{"formula": "RhPt3O8", "sg": "P2/m", "xc": "vdW-DF2", "remark": "doubtful", "density of states within about 0.4 eV of the Fermi level [states/eV per atom]": 0.376, "spin polarisation near the Fermi level [%]": -23.12}
{"formula": "K3Ta2NbO9", "sg": "P4/mmm", "xc": "vdW-DF", "remark": "doubtful: it includes the strain energy of another functional's geometry", "formation energy [eV per atom]": -2.87}
{"formula": "orthorhombic magnesium silicon nitride", "sg": "Pna2₁", "case": "+1% uniaxial deformation along [100]", "xc": "HSE06@PBE", "calculated smallest direct gap [eV]": 5.899, "expt.": "MgSiN2 (Pna21): smallest direct gap = 6.35 eV (film, optical transmittance)"}
{"formula": "BInNSb", "sg": "R3m", "xc": "PBE+D3(BJ)", "formation energy [eV per atom]": 0.10}
{"formula": "ordered In₀.₇₅Al₀.₂₅As", "sg": "P3m1", "xc": "SevenNet-l3i5+D3(BJ) (machine-learned potential)", "volume [Å³ per atom]": 27.1}
{"formula": "BaPbW2O8", "sg": "I-4", "xc": "LDA", "formation energy [eV per atom]": -2.65}
{"formula": "Fe-Co-Pd-Ni compound Fe₃CoPdNi", "sg": "Amm2", "xc": "EAM (force field)", "volume [Å³ per atom]": 12.1}
{"formula": "Mo-Cu compound Mo₆Cu₇", "sg": "R-3m", "case": "under biaxial strain of +1% in the (0001) plane", "xc": "EAM (force field)", "energy relative to the unstrained cell [meV/atom]": 2.952, "mean in-plane stress, positive in tension [GPa]": 3.378}
{"formula": "Ge₆O₈Si", "sg": "P6₃mc", "xc": "SevenNet-l3i5 (machine-learned potential)", "remark": "without LO-TO splitting", "highest zone-center phonon [cm⁻¹]": 811}
{"formula": "NbMo₃N₄ (niobium molybdenum nitride)", "sg": "P-6m2", "xc": "PBE", "density of states at the Fermi level [states/eV per atom]": 0.323}
{"formula": "InNb₂S₄ScSe₄", "case": "2D sheet, both in-plane lattice constants changed by +4%", "xc": "PBEsol", "remark": "doubtful: the gap is so narrow that the bands may be crossed or inverted", "calculated band gap [eV]": 0.13}
{"formula": "TiCoNiSi₆ (titanium cobalt nickel silicide)", "sg": "P3m1", "xc": "PET-OMat-S (machine-learned potential)", "lowest optical phonon at the zone centre (negative if imaginary) [cm⁻¹]": 113.0}
{"formula": "B₂NP", "sg": "R3m", "xc": "PBEsol", "formation energy [eV per atom]": -0.35}
{"formula": "matlockite-type ClFSr", "xc": "optB88-vdW", "remark": "doubtful", "hole mass (harmonic mean over directions) [m_e]": 1.659}
{"formula": "GeHfO₈Ti₂", "sg": "Pmm2", "case": "at the lattice parameters of HfZrTi₂O₈", "xc": "r2SCAN+D3(BJ)", "calculated band gap [eV]": 1.72}
{"formula": "MgGeN2", "sg": "P3m1", "case": "at 4 GPa", "xc": "PET-OMat-S (machine-learned potential)", "volume [Å³ per atom]": 12.0}
{"formula": "ordered Mg₀.₄Cd₀.₄Hg₀.₂S", "sg": "R3m", "case": "-0.75% uniaxial deformation along [0001]", "xc": "PBEsol", "energy relative to the unstrained cell [meV/atom]": 0.294, "uniaxial stress, positive in tension [GPa]": -0.489}
{"formula": "In4AlN5", "sg": "R-3m", "xc": "PBEsol", "electron effective mass [electron masses]": 0.11}
{"formula": "tantalum pentoxide", "sg": "Pmm2", "case": "uniaxial strain ∥ [010]: +3%, transverse dimensions constant", "xc": "PBEsol", "electron effective mass [electron masses]": 0.54}
{"formula": "SrTiO3", "sg": "P4mm", "case": "on the lattice of BaTiO3", "xc": "RPBE+U", "lowest optical phonon at the zone centre (negative if imaginary) [cm⁻¹]": 96.68, "mean electronic relative permittivity": 4.827, "long-wavelength refractive index (mean over directions)": 2.197, "birefringence (extraordinary less ordinary index)": -0.133, "expt.": "unstrained SrTiO3 (cubic, Pm-3m): refractive index = 2.41 (mean index); unstrained SrTiO3 (perovskite, Pm-3m): electronic permittivity = 5.2; unstrained SrTiO3 (phase not stated): size of the birefringence = 0.0024 (single crystal, fully 18O-substituted, approximate low-temperature maximum, under 1.40 kV/cm along [110], rotating analyzer)"}
{"formula": "aluminum phosphate", "sg": "I-4", "xc": "r2SCAN+D4", "calculated band gap [eV]": 6.50, "expt.": "AlPO4 (phase not stated): optical gap = 8.1 eV"}
{"formula": "Ge₂HfNiSi₂", "sg": "F222", "xc": "PBE", "longest distance from Ge to its first shell of neighbours [Å]": 2.867}
{"formula": "Ag2Ga2SeTe3", "sg": "Fmm2", "xc": "PBEsol", "volume [Å³ per atom]": 24.0}
{"formula": "Se₃SiZn", "sg": "Cm", "case": "at 0.5 GPa", "xc": "optB88-vdW", "remark": "doubtful", "electron effective mass [electron masses]": 1.03}